Calculated properties

stishovite (SiO2) was studied in GGA-PBE, where its calculated minimum direct band gap equals 5.248 eV. Measurements on it find an optical gap of 8.75 eV (single crystal, 290 K, optical absorption threshold).